Calculated properties

Calculations on Zn4S3Se in P3m1 (+1% biaxial strain in the (11-20) plane) with DFT (PBEsol) yield a static εr of 9.4. With DFT (PBE), we obtain for 2H-germanium carbide a static εr of 11.1. With DFT (PBEsol), we obtain for ordered Mg0.5Zn0.5O in P-4m2 a static εr of 7.5. Calculations on rock-salt potassium chloride in Fm-3m with DFT-LDA yield a static εr of 4.7. As measured, KCl (Fm-3m) has a static permittivity of 4.84 (tabulated). Calculations on ordered AlP0.4As0.6 in I-4m2 with DFT (PBEsol) yield a static εr of 11.1. With DFT (PBEsol), we obtain for ScAlN2 in P3m1 (at 10 GPa) (remark: doubtful) a static εr of 50.5. Calculations on ordered Al0.75In0.25N in Pm-3m with DFT-LDA yield a static εr of 41.1. With DFT (PBEsol), we obtain for magnesium titanate in R3m a static εr of 163.3. When MgTiO3 (R-3) is measured, the static permittivity is 16 (microwave circulator material).